DFT results

- Ba₁₀Bi₄O₃ (space group I4/mmm, No. 139): r2SCAN+rVV10, with independent particles Im(ñ) of the film at 365 nm 1.74, Re(ñ) of the film at 365 nm 2.55
- Sr₂Pd₃As₃ (space group Immm, No. 71): isotropic Eliashberg theory in r2SCAN isotropic Eliashberg T_c (r2SCAN, SOC-corrected where applicable) 0.4 K
- Sc₂Al (space group P6₃/mmc, No. 194), (0001) face: r2SCAN surface energy γ 1.48 J/m²
- SmNi₄As₂ (space group P4₂/mnm, No. 136): r2SCAN (remark: 4f moments left out) magnetization M 0.00 μB per atom
- LaNi₅Ge₂ (space group Immm, No. 71), (1 1 2) face, no spin: r2SCAN surface energy γ 1.56 J/m²
- LiGdCl₄ (space group I4₁/a, No. 88): r2SCAN modulus of rigidity (G) 13 GPa, Young's modulus (Y) 35 GPa
- ordered Ta₀.₃Nb₀.₇ (space group C2/m, No. 12): r2SCAN spectral bandwidth of optical hyperbolicity 0.00 eV, C*_ab 4, CIE L* 75.3, colour coordinate a* 2, color coordinate b* -4, lowest of the three principal plasma energies 7.51 eV
- calcite-type GaBO₃: AMSET without the carriers' screening of phonons (r2SCAN's bands fitted to HSE06's, with spin-orbit coupling) μ_e (AMSET, 900 K) 5 cm2/V·s, maximum n-type power factor at 900 K (AMSET) 2.8 μW/(cm K²), Seebeck coefficient calculated with AMSET at 900 K and an electron concentration of 10¹⁹ cm⁻³ -364 μV K⁻¹, peak n-type ZT at 900 K with an assumed lattice thermal conductivity 0.20, AMSET-calculated n-type mobility at 900 K along the axis with the second-highest mobility 7 cm2/V·s, electron POP scattering rate at 900 K (undoped crystal) 512.9 per ps
- TmPdZn (space group P6̄2m, No. 189): r2SCAN phonon-limited electrical resistivity at 300 K in the lowest-resistivity direction 37.58 micro-ohm cm
- Sc₂Ni₂Zn (space group P4/mbm, No. 127), (3 0 1) face, no spin: r2SCAN work function Φ 3.47 eV
- ordered MgTe₀.₈Se₀.₂ (space group I4̄m2, No. 119): HSEsol high-frequency relative permittivity 4.91, frequency of the lowest-lying optic mode at the zone centre 40 cm-1, highest Γ-point phonon frequency including LO–TO splitting 303 cm-1
- ordered MgSn₀.₅Ge₀.₅N₂ (space group Pmn2₁, No. 31): strained cells' stresses (r2SCAN) longitudinal modulus M passed to AMSET 252 GPa
- Ca₂Pt₂Ga (space group C2/c, No. 15): r2SCAN ω_max(Γ) without LO-TO splitting 235 cm-1, wavenumber of the softest optical phonon 66 cm-1, in-phase vibration frequency of Ca and its periodic replicas 171 cm-1
- ordered CuInSe₁.₅S₀.₅ (space group C2, No. 5): r2SCAN+rVV10 magnetization M 0.00 μB per atom
- Cu₂CdSiSe₄ (space group Pmn2₁, No. 31): r2SCAN+rVV10 maximum acousto-optic figure of merit M_2 for longitudinal waves 20.42 10⁻¹⁵ s³/kg, Brillouin figure (n⁷p²/ρv)_max 121 10⁻⁹ m² s/kg, pressure coefficient of the mean refractive index -5.62 10⁻³ per GPa, maximum stress-optic coefficient 34.75 per TPa
- Hg₃SeS₂ (space group C2, No. 5): vdW-DF-cx magnetization M 0.00 μB per atom
- beta-InSe: HSE06 calculated lowest direct bandgap 1.07 eV; vs measured: band gap 1.28 eV
- Ca₃Ni₆RuB₂ (space group R3̄m, No. 166): r2SCAN r2SCAN resistivity of a square wire of width 8 nm at 300 K, including any spin-orbit correction 40.0 micro-ohm cm, r2SCAN Drude scattering time τ of electrons at 300 K, including any SOC correction 11.4 fs, phonon contribution to the resistivity at 77 K from Ziman's formula with the r2SCAN functional and any spin-orbit coupling (SOC) correction 6.77 micro-ohm cm, plasma energy ħω_p calculated with r2SCAN, including any SOC shift 3.04 eV, phonon-limited TCR at 300 K (r2SCAN, including any SOC correction) 0.376 % per K, ratio of the largest to the smallest principal resistivity 1.98
- VFeP (space group Pnma, No. 62): r2SCAN density ρ 6.77 g cm⁻³, ΔE vs. competing phases -75 meV atom⁻¹, energy of cohesion 4.95 eV atom⁻¹, total DOS at the Fermi energy 0.24 per eV per atom
- BaLaCuS3 (space group Pnma): Boltzmann equation in the hybrid HSE06 wave-like tunneling fraction of κ_L at 300 K from the Boltzmann transport equation with HSE06 12.05 %, κ_L anisotropy (max/min) at 300 K from the HSE06 phonon BTE 1.41, HSE06 lattice thermal conductivity along the least conductive direction at 300 K 1.61 W/(m K), average phonon broadening relative to mode frequency at 300 K from the BTE with the HSE06 hybrid functional 3.70 %, HSE06-BTE ⟨κ_l⟩ at 300 K 1.87 W/(m K)
- Cr₃MnGa₂ (space group P4mm, No. 99): r2SCAN spectral bandwidth of optical hyperbolicity 0.00 eV, C*_ab 5, CIE L* 77, colour coordinate a* -3, color coordinate b* 4, lowest of the three principal plasma energies 1.69 eV
- BaZrN₂ (space group P4/nmm, No. 129): full matrix elements in PBEsol, on HSE06's bands electron mobility μ_e (full matrix elements) 95 cm2/V·s, mobility of holes computed using the full matrix elements 38 cm2/V·s
- TlSeS₂ (space group P1, No. 1): strained cells' levels (r2SCAN, without spin-orbit coupling) conduction-band deformation potential 0.7 eV
- Pm4HgS2 (space group P63/mmc), (10-11) surface: r2SCAN+rVV10 (remark: perhaps lowered by a distortion) surface energy γ 0.92 J/m²
- Sc₂RuZn₃ (space group R3̄m, No. 166): r2SCAN magnetization M 0.00 μB per atom
- NaScHfO4 (space group Pmc21): r2SCAN, at 300 K with vibrations phonon-corrected volume V at 300 K from the r2SCAN meta-GGA 12.21 Å³/atom
- SrAg2GeS4 (space group I222): HSE06 calculated lowest direct bandgap 1.66 eV
- Li4ZrO4 (space group Cmcm): r2SCAN magnetization M 0.00 μB per atom
- Tl₂Se (space group P3̄m1, No. 164): HSEsol magnetization M 0.00 μB per atom
- Pb₂Sb₂Te₅ (space group P3̄m1, No. 164): HSE06+D3 calculated lowest direct bandgap 0.48 eV, density ρ 7.66 g cm⁻³, ΔE vs. competing phases 13 meV atom⁻¹
- NiMn2V3(AsO4)6 (space group R3): r2SCAN+U maximum magnetic moment on an individual atom 4.32 Bohr magnetons, magnetisation μ_0M 0.07 T, lowest energy among non-FM spin configurations, referenced to FM -4 meV per magnetic atom
- HfPtSi (space group Pnma), (112) surface: r2SCAN work function Φ 4.45 eV